According to HSE, neutral Vac_O (next to 3 Cu and 1 Mg) in MgCu2O4 (Imma) (periodic cell with 28 atoms) has a DOS near EF (about ±0.4 eV) of 0.083 states/eV per atom, a spin polarization near the Fermi level of -85.99 %, a M_tot per cell of 6 μB and a largest local spin magnetic moment μ_spin of 0.958 μB. According to GAM, Ru2PdNiSi4 (Pm) has a DOS near EF (about ±0.4 eV) of 0.333 states/eV per atom. According to HSE, TaAl2 (Pnma) has a DOS near EF (about ±0.4 eV) of 0.309 states/eV per atom. At the GGA-PBEsol level, neutral Vac_In in indium nitride (I4/mmm) (biaxially strained by -2.4% in the (001) plane, cell of 32 atoms) shows a DOS near EF (about ±0.4 eV) of 0.419 states/eV per atom. At the mBEEF level, neutral Vac_Sb in AuAgSb (F-43m) (periodic cell with 24 atoms) shows a DOS near EF (about ±0.4 eV) of 0.357 states/eV per atom. At the HSE level, Ru4Cu3O12 (Im-3) shows a DOS near EF (about ±0.4 eV) of 0.248 states/eV per atom. According to r²SCAN, a neutral Ag vacancy (site 1 of 2) in Ag2CuAlSe4 (I-4) (32-atom cell) has a DOS near EF (about ±0.4 eV) of 0.689 states/eV per atom. According to HSE, Al_Ti (site 2 of 2) in ZnPbTi4N2 (P-6m2) (1-in-16 replacement) has a DOS near EF (about ±0.4 eV) of 0.410 states/eV per atom. According to HSE03, Au4AgCu2 (Pbam) has a DOS near EF (about ±0.4 eV) of 0.264 states/eV per atom. At the HSE12s level, Co_Ti (site 2 of 3) in titanium(III) sulfide (R-3) (1-in-12 replacement) shows a DOS near EF (about ±0.4 eV) of 0.006 states/eV per atom and a largest local spin magnetic moment μ_spin of 2.056 μB. According to HSE, La4Ni5PtMn2Si8 (I-42m) has a DOS near EF (about ±0.4 eV) of 0.363 states/eV per atom, a spin polarization near the Fermi level of -0.73 %, a largest local spin magnetic moment μ_spin of 4.119 μB and an E_mix (ref. La2Ni3MnSi4 and La2Pt3MnSi4, both P-4m2) of -13.20 meV atom⁻¹. According to BLYP, BaIr2B2 (I4/mmm) has a DOS near EF (about ±0.4 eV) of 0.277 states/eV per atom. At the HSE level, Y2Sc2CdIn11 (Cm) (well-separated dopants) shows a DOS near EF (about ±0.4 eV) of 0.365 states/eV per atom. At the DFT-LDA level, neutral O_i in MgMnAu14 (P4/mmm) (periodic cell with 32 atoms) shows a DOS near EF (about ±0.4 eV) of 0.328 states/eV per atom, a spin polarization near the Fermi level of -14.65 % and a largest local spin magnetic moment μ_spin of 4.018 μB. According to DFT-LDA, TaPt2Se4STe (Cm) has a DOS near EF (about ±0.4 eV) of 0.355 states/eV per atom. At the HSE level, Ni substituting for Pt (site 1 of 4) in Pt7In3 (P-1) (1 in 21) shows a DOS near EF (about ±0.4 eV) of 0.400 states/eV per atom. According to GGA-PBEsol, Lu_U in uranium trisilicide (Pm-3m) (1-in-8 replacement) has a DOS near EF (about ±0.4 eV) of 0.793 states/eV per atom. According to HSE, a neutral Pd vacancy (next to 2 Au, 1 Ca and 6 Pd) in CaPd3Au (Imma) (30-atom cell) has a DOS near EF (about ±0.4 eV) of 0.334 states/eV per atom. At the SOGGA level, Sn_Zn in MgRhZn (I4mm) (1-in-9 replacement) shows a DOS near EF (about ±0.4 eV) of 0.312 states/eV per atom. At the r²SCAN level, Zn_Co in CsCo2Se2 (I4/mmm) (10% Zn substitution) shows a DOS near EF (about ±0.4 eV) of 0.281 states/eV per atom, a spin polarization near the Fermi level of -76.53 %, a M_tot per cell of 22 μB and a largest local spin magnetic moment μ_spin of 2.235 μB. According to HSE, Sr_La in LaRhP (I41md) (1-in-10 replacement) has a DOS near EF (about ±0.4 eV) of 0.417 states/eV per atom. According to BEEF-vdW, neutral Mn_Fe (site 4 of 4) in MnFe9Co2 (P4/mmm) (periodic cell with 24 atoms) has a DOS near EF (about ±0.4 eV) of 1.002 states/eV per atom, a spin polarization near the Fermi level of 9.17 %, a M_tot per cell of 56.18 μB and a largest local spin magnetic moment μ_spin of 2.777 μB. According to HSE, Fe_Rh (10-fold site) in YRh4Ga6 (P-6m2) (1-in-12 replacement) (remark: doubtful: a missing or small moment may come from starting with too little spin, or none) has a DOS near EF (about ±0.4 eV) of 0.308 states/eV per atom. According to OFR2, CuSnZnMnSe4 (C2) has a DOS near EF (about ±0.4 eV) of 0.219 states/eV per atom, a spin polarization near the Fermi level of -5.11 % and a largest local spin magnetic moment μ_spin of 4.087 μB. At the r²SCAN level, Sb substituting for Bi in Au6Sn2Bi (C2/c) (1 in 4) shows a DOS near EF (about ±0.4 eV) of 0.362 states/eV per atom. According to GGA-PBEsol, neutral Vac_Pd (site 2 of 3) in Sr2Pd4CuGe3 (P-4m2) (periodic cell with 30 atoms) (remark: doubtful: it relaxed to a cell whose proportions differ from the given one's by over 8%) has a DOS near EF (about ±0.4 eV) of 0.516 states/eV per atom. According to r²SCAN, Pb_Si (site 1 of 8) in GeSi8C (R3m) (1-in-32 replacement) has a DOS near EF (about ±0.4 eV) of 0.085 states/eV per atom. According to MS2, ZrVCo (Imma) has a DOS near EF (about ±0.4 eV) of 1.007 states/eV per atom. At the HSE level, Mn2Ni3Ge (R-3m) shows a DOS near EF (about ±0.4 eV) of 0.342 states/eV per atom, a spin polarization near the Fermi level of -26.52 % and a largest local spin magnetic moment μ_spin of 4.268 μB. At the HSE level, neutral N_i in Au2Cu (P-62m) (periodic cell with 27 atoms) shows a DOS near EF (about ±0.4 eV) of 0.240 states/eV per atom. At the GGA-PBEsol level, Mn4Ir7Ge6 (Im-3m) (remark: not the ground state) shows a DOS near EF (about ±0.4 eV) of 0.607 states/eV per atom, a spin polarization near the Fermi level of 16.62 % and a largest local spin magnetic moment μ_spin of 3.829 μB. In the lab, it shows an ordered moment of 4.11 μB (for Mn, 10 K, neutron powder diffraction). According to r²SCAN+rVV10, a neutral O vacancy (next to 2 O, 1 Ru and 2 W) in RuWO5 (Pmma) (28-atom cell) has a DOS near EF (about ±0.4 eV) of 0.234 states/eV per atom.